{"compound": "potassium trichloronickelate(II)", "space_group": "P6₃/mmc, hexagonal", "method": "DFT-HSE06", "calculated least direct gap [eV]": 4.41}
{"compound": "GaHf₄Ge", "space_group": "I422, tetragonal", "method": "DFT-r2SCAN", "states at the Fermi level per eV per atom of its element (Hf 5d)": 0.68, "states at the Fermi level per eV per atom of its element (Ga 4s)": 0.018, "states at the Fermi level per eV per atom of its element (Ga 4p)": 0.23, "states at the Fermi level per eV per atom of its element (Ge 4s)": 0.007, "states at the Fermi level per eV per atom of its element (Ge 4p)": 0.13}
{"compound": "Pt₄RhNb", "space_group": "Cmmm, orthorhombic", "method": "DFT-r2SCAN", "remark": "metallic, and in good metals electrons carry most of the heat", "bulk over shear modulus": 2.61, "longitudinal sound speed [km/s]": 4.73, "transverse sound speed [km/s]": 2.38, "mean sound speed [km/s]": 2.67, "Debye temperature [K]": 321, "minimum lattice thermal conductivity [W/(m K)]": 0.86}
{"compound": "cesium octafluororhenate(VII)", "space_group": "P4/nmm, tetragonal", "method": "DFT-HSE06", "calculated band gap [eV]": 3.70}
{"compound": "ZnPtPd₂Sc₄", "space_group": "R-3m, rhombohedral", "method": "DFT-r2SCAN", "bulk modulus [GPa]": 116}
{"compound": "YTlCs₂Cl₆", "space_group": "P2₁/c, monoclinic", "method": "r2SCAN shifted to the HSE06 gap+SOC", "refractive index at 589 nm (at 10° from a)": 1.76, "refractive index at 589 nm (at 44° from c)": 1.77, "refractive index at 589 nm (along b)": 1.77}
{"compound": "Al₈Rh₂Ge", "space_group": "C2/m, monoclinic", "method": "DFT-r2SCAN", "mean interband ε2 from 800 to 2500 nm": 30}
{"compound": "AcBiSnO6", "space_group": "P-31c", "method": "DFT-r2SCAN", "mean electron effective mass [m_e]": 0.50}
{"compound": "CoSrTeO₆", "space_group": "C2, monoclinic", "method": "r2SCAN+U", "largest spin moment within a sphere [μB]": 0.94}
{"compound": "Zn₄Au", "space_group": "I4/m, tetragonal", "method": "DFT-r2SCAN", "mean Bader basin volume (Au) [Å³]": 20.9, "mean Bader basin volume (Zn) [Å³]": 13.1}
{"compound": "AlTaRu₂", "space_group": "P4/mmm, tetragonal", "method": "DFT-r2SCAN", "electrons per atom (filled shells, Ru 4d)": 7.4, "band centre from the Fermi level (filled shells, Ru 4d) [eV]": -3.04, "electrons per atom (filled shells, Ta 5d)": 3.7, "band centre from the Fermi level (filled shells, Ta 5d) [eV]": -3.71, "electrons per atom (filled shells, Al 3p)": 2.2, "band centre from the Fermi level (filled shells, Al 3p) [eV]": -3.87}
{"compound": "Rh₂VMg", "space_group": "P4/mmm, tetragonal", "method": "DFT-r2SCAN", "remark": "With all its spins parallel, the crystal lies 6.9 meV per spin above this order in r2SCAN, which is far more than in the model. So its spins don't follow the model, and none of these values can be relied on", "mean spins with what they induce (V) [μB]": 1.13}
{"compound": "Cu₃Pd₃Ni₂", "space_group": "Immm, orthorhombic", "method": "DFT-r2SCAN", "plasma frequency [eV]": 4.99, "rms Fermi velocity [×10⁵ m/s]": 4.14, "resistivity times mean free path [×10⁻¹⁶ Ω m²]": 11.0, "lowest plasma frequency [eV]": 4.64, "highest plasma frequency [eV]": 5.57, "resistivity times mean free path along best axis [×10⁻¹⁶ Ω m²]": 9.36}
{"compound": "FeCo6", "space_group": "C2/m", "method": "DFT-r2SCAN", "net magnetic moment [μB/atom]": 2.05}
{"compound": "PbRbCsBr₄", "space_group": "I4mm, tetragonal", "method": "r2SCAN+rVV10 shifted to the HSE06 gap", "onset of direct absorption at 1 per μm [eV]": 2.78, "calculated onset above band gap [eV]": 0.00, "onset of direct absorption at 10 per μm [eV]": 3.39, "direct absorption at 589 nm [per μm]": 0.00, "efficiency of an ideal solar cell 0.5 μm thick by direct absorption [%]": 7.3}
{"compound": "Ir₃Ni₁₃", "space_group": "Amm2, orthorhombic", "system": "Ir-193 Moessbauer spectrometry", "method": "DFT-r2SCAN", "mean isomer shift against Ir metal [mm/s]": 0.92}
{"compound": "arsenic monosulfide", "space_group": "C2/c, monoclinic", "method": "r2SCAN+rVV10", "electron mass (at 20° from c) [m_e]": 0.88, "electron mass (along b) [m_e]": 0.98, "electron mass (at 14° from [101]) [m_e]": 2.5}
{"compound": "Sn₂In₃PtSc₃", "space_group": "P-62m, hexagonal", "system": "Sn-119 Moessbauer spectrometry", "method": "DFT-r2SCAN", "isomer shift against CaSnO3 or SnO2 (Sn) [mm/s]": 1.74, "quadrupole splitting (Sn) [mm/s]": 1.03, "field gradient Vzz (Sn) [×10²¹ V/m²]": -12.4, "field gradient's asymmetry (Sn)": 0.00}
{"compound": "sphene (calcium titanosilicate)", "space_group": "C2/c, monoclinic", "method": "r2SCAN+SOC", "valence spin splitting [meV]": 0.00, "valence spin splitting coefficient α [eV Å]": 0.00, "conduction spin splitting [meV]": 0.00, "conduction spin splitting coefficient α [eV Å]": 0.00}
{"compound": "AgZr2(PO4)3", "space_group": "R-3c", "method": "DFT-r2SCAN", "field gradient Vzz (P) [×10²¹ V/m²]": 0.34, "field gradient's asymmetry (P)": 0.43}
{"compound": "argutite (germanium(IV) oxide)", "method": "DFT-HSE06", "calculated least direct gap [eV]": 3.74, "calculated band gap with spin-orbit coupling [eV]": 3.75, "expt.": "band gap 4.68 eV (rutile), band gap 4.6 eV (rutile, single crystal, spectroscopic ellipsometry)"}
{"compound": "SnAg₄Mg₅", "space_group": "P4/mmm, tetragonal", "method": "DFT-r2SCAN", "remark": "metallic, and in good metals electrons carry most of the heat", "bulk over shear modulus": 3.25, "longitudinal sound speed [km/s]": 3.92, "transverse sound speed [km/s]": 1.83, "mean sound speed [km/s]": 2.06, "Debye temperature [K]": 230, "minimum lattice thermal conductivity [W/(m K)]": 0.59}
{"compound": "GaCoCuF₆", "space_group": "P-31c, trigonal", "method": "r2SCAN+U", "remark": "elastically unstable", "density [g/cm³]": 4.71}
{"compound": "PtIr₂La₄", "space_group": "I-42d, tetragonal", "method": "DFT-r2SCAN", "unscreened plasma energy of free electrons [eV]": 1.62, "least unscreened plasma energy over polarisations [eV]": 1.55, "lowest plasmon [eV]": 11.20, "sunlight absorbed by an opaque piece [%]": 45, "daylight through a 10 nm film [%]": 31, "width of hyperbolic range [eV]": 0.00}
{"compound": "KSrScSi2O7", "space_group": "P21/c", "method": "DFT-HSE06", "calculated band gap [eV]": 6.75}
{"compound": "MnSb₃", "space_group": "Im-3, cubic", "method": "r2SCAN+rVV10", "nearest neighbours (Mn–Sb) [Å]": 2.73}
{"compound": "Mg₅Sc₂Li", "space_group": "I4/mmm, tetragonal", "method": "DFT-r2SCAN", "states at the Fermi level [per eV per atom]": 0.68}
{"compound": "Bi₄Pd₂Rh", "space_group": "C2/m, monoclinic", "method": "DFT-r2SCAN", "mean Bader basin volume (Rh) [Å³]": 19.2, "mean Bader basin volume (Pd) [Å³]": 20.5, "mean Bader basin volume (Bi) [Å³]": 26.9}
{"compound": "SnAlLa₂", "space_group": "Amm2, orthorhombic", "method": "DFT-r2SCAN", "net magnetic moment [μB/atom]": 0.26}
{"compound": "CaAg4Au8", "space_group": "I4/mmm", "method": "DFT-r2SCAN", "states at the Fermi level [per eV per atom]": 0.24}
{"compound": "Ti2NiZn3", "space_group": "P6/mmm", "method": "DFT-r2SCAN", "site moments (Ni) [μB]": 0.25}
{"compound": "L-Mg₂NF", "method": "DFT-r2SCAN", "electron mass (in the ab plane) [m_e]": 0.32, "electron mass (along c) [m_e]": 0.31}